DFT results

* Ag3Ba4CuMg4 (space group #107): GGA-PBEsol longitudinal sound velocity vl (polycrystalline) 2.727 km/s, transverse wave speed cT in a polycrystalline solid 1.396 km/s, Debye temperature ΘD from the average sound velocity 150.4 K
* Ba2Se6TiZr (space group #225): BLYP longitudinal sound velocity vl (polycrystalline) 4.024 km/s, transverse wave speed cT in a polycrystalline solid 2.054 km/s, Debye temperature ΘD from the average sound velocity 222.4 K
* AgAuZr6 (space group #200): MACE-MPA-0 (machine-learned potential) longitudinal sound velocity vl (polycrystalline) 4.529 km/s, transverse wave speed cT in a polycrystalline solid 2.199 km/s, Debye temperature ΘD from the average sound velocity 267.5 K
* AlCaRhZr (space group #216): PET-OMat-S (machine-learned potential) longitudinal sound velocity vl (polycrystalline) 5.014 km/s, transverse wave speed cT in a polycrystalline solid 2.508 km/s, Debye temperature ΘD from the average sound velocity 316.1 K
* L12 TiAl3 (space group Pm-3m): r²SCAN longitudinal sound velocity vl (polycrystalline) 8.017 km/s, transverse wave speed cT in a polycrystalline solid 4.786 km/s, Debye temperature ΘD from the average sound velocity 633.2 K; vs measured: TiAl3 (I4/mmm): Debye temperature 681 K (single crystal, 295 K, from elastic constants, ultrasonic velocities)
* CMo3NTa (space group #44): GGA-PBEsol longitudinal sound velocity vl (polycrystalline) 6.773 km/s, transverse wave speed cT in a polycrystalline solid 3.858 km/s, Debye temperature ΘD from the average sound velocity 554.1 K
* CdMgP4Si2 (space group #82): GGA-PBEsol longitudinal sound velocity vl (polycrystalline) 6.359 km/s, transverse wave speed cT in a polycrystalline solid 3.386 km/s, Debye temperature ΘD from the average sound velocity 409.5 K
* Al3Nb2TaTi3W3 (space group #35): GGA-PBEsol longitudinal sound velocity vl (polycrystalline) 5.247 km/s, transverse wave speed cT in a polycrystalline solid 2.735 km/s, Debye temperature ΘD from the average sound velocity 360.6 K
* Ca2La2IrRu3Sn4 (space group Fmm2): GGA-PBEsol longitudinal sound velocity vl (polycrystalline) 3.889 km/s, transverse wave speed cT in a polycrystalline solid 2.071 km/s, Debye temperature ΘD from the average sound velocity 239.9 K
* As3ClI2Sr6 (space group #12): GGA-PBEsol longitudinal sound velocity vl (polycrystalline) 3.507 km/s, transverse wave speed cT in a polycrystalline solid 2.024 km/s, Debye temperature ΘD from the average sound velocity 208.0 K
* Al4CoCuTi4 (space group #38): GGA-PBEsol longitudinal sound velocity vl (polycrystalline) 6.801 km/s, transverse wave speed cT in a polycrystalline solid 3.767 km/s, Debye temperature ΘD from the average sound velocity 512.3 K
* RbAuSeS (space group Pmc21): GGA-PBEsol longitudinal sound velocity vl (polycrystalline) 2.606 km/s, transverse wave speed cT in a polycrystalline solid 1.426 km/s, Debye temperature ΘD from the average sound velocity 156.9 K
* InSiY2 (space group #38): GGA-PBEsol longitudinal sound velocity vl (polycrystalline) 5.094 km/s, transverse wave speed cT in a polycrystalline solid 2.982 km/s, Debye temperature ΘD from the average sound velocity 340.3 K
* N2Ni3Si4Sr2Zn (space group #21): GGA-PBEsol longitudinal sound velocity vl (polycrystalline) 6.143 km/s, transverse wave speed cT in a polycrystalline solid 3.249 km/s, Debye temperature ΘD from the average sound velocity 440.6 K
* Pt7Ag (space group Fm-3m): PET-OMat-S (machine-learned potential) longitudinal sound velocity vl (polycrystalline) 3.916 km/s, transverse wave speed cT in a polycrystalline solid 1.691 km/s, Debye temperature ΘD from the average sound velocity 226.9 K
* AlMoW (space group #63): GGA-PBEsol longitudinal sound velocity vl (polycrystalline) 5.655 km/s, transverse wave speed cT in a polycrystalline solid 3.016 km/s, Debye temperature ΘD from the average sound velocity 404.6 K
* AsCdHgI3Zn (space group #6): GGA-PBEsol longitudinal sound velocity vl (polycrystalline) 2.212 km/s, transverse wave speed cT in a polycrystalline solid 1.162 km/s, Debye temperature ΘD from the average sound velocity 118.3 K
* Ca3Cd2 (space group #71): GGA-PBEsol longitudinal sound velocity vl (polycrystalline) 3.494 km/s, transverse wave speed cT in a polycrystalline solid 1.813 km/s, Debye temperature ΘD from the average sound velocity 193.4 K
* SrAgZn2Sn (space group Imm2): GGA-PBEsol longitudinal sound velocity vl (polycrystalline) 3.661 km/s, transverse wave speed cT in a polycrystalline solid 1.882 km/s, Debye temperature ΘD from the average sound velocity 224.0 K
* Co4MnY (space group #216): SevenNet-0 (machine-learned potential) longitudinal sound velocity vl (polycrystalline) 4.427 km/s, transverse wave speed cT in a polycrystalline solid 1.964 km/s, Debye temperature ΘD from the average sound velocity 275.7 K
* Co3CuTi4 (space group #47): GGA-PBEsol longitudinal sound velocity vl (polycrystalline) 5.888 km/s, transverse wave speed cT in a polycrystalline solid 2.651 km/s, Debye temperature ΘD from the average sound velocity 379.1 K
* CuRuW2 (space group #65): GGA-PBEsol longitudinal sound velocity vl (polycrystalline) 5.357 km/s, transverse wave speed cT in a polycrystalline solid 2.760 km/s, Debye temperature ΘD from the average sound velocity 381.3 K
* PbSn5Te6 (space group #162): HSE longitudinal sound velocity vl (polycrystalline) 3.240 km/s, transverse wave speed cT in a polycrystalline solid 1.792 km/s, Debye temperature ΘD from the average sound velocity 185.1 K
* BiCsKScTe4 (space group #10): GGA-PBEsol longitudinal sound velocity vl (polycrystalline) 3.096 km/s, transverse wave speed cT in a polycrystalline solid 1.751 km/s, Debye temperature ΘD from the average sound velocity 176.3 K
* AuCuPd4Sn4 (space group #12): GGA-PBEsol longitudinal sound velocity vl (polycrystalline) 3.929 km/s, transverse wave speed cT in a polycrystalline solid 1.714 km/s, Debye temperature ΘD from the average sound velocity 216.8 K
* AlAs3Ga2 (space group #36): GGA-PBEsol longitudinal sound velocity vl (polycrystalline) 5.114 km/s, transverse wave speed cT in a polycrystalline solid 2.928 km/s, Debye temperature ΘD from the average sound velocity 342.0 K
* Ba4Zr3PbO12 (space group Im-3m): SevenNet-l3i5 (machine-learned potential) longitudinal sound velocity vl (polycrystalline) 6.204 km/s, transverse wave speed cT in a polycrystalline solid 3.512 km/s, Debye temperature ΘD from the average sound velocity 465.4 K
* AgCu7 (space group #225): PET-OMat-S (machine-learned potential) longitudinal sound velocity vl (polycrystalline) 4.556 km/s, transverse wave speed cT in a polycrystalline solid 2.141 km/s, Debye temperature ΘD from the average sound velocity 308.2 K
* CdCs2Mg3P4Rb2 (space group #42): GGA-PBEsol longitudinal sound velocity vl (polycrystalline) 3.518 km/s, transverse wave speed cT in a polycrystalline solid 2.144 km/s, Debye temperature ΘD from the average sound velocity 233.9 K
* Ba2Y2Zn3Ag5 (space group P1): GGA-PBEsol longitudinal sound velocity vl (polycrystalline) 3.136 km/s, transverse wave speed cT in a polycrystalline solid 1.514 km/s, Debye temperature ΘD from the average sound velocity 176.9 K
* Al2InGaPSb3 (space group Amm2): GGA-PBEsol longitudinal sound velocity vl (polycrystalline) 4.323 km/s, transverse wave speed cT in a polycrystalline solid 2.370 km/s, Debye temperature ΘD from the average sound velocity 259.2 K
* HfSeTe (space group #216): GGA-PBEsol longitudinal sound velocity vl (polycrystalline) 2.853 km/s, transverse wave speed cT in a polycrystalline solid 1.610 km/s, Debye temperature ΘD from the average sound velocity 176.7 K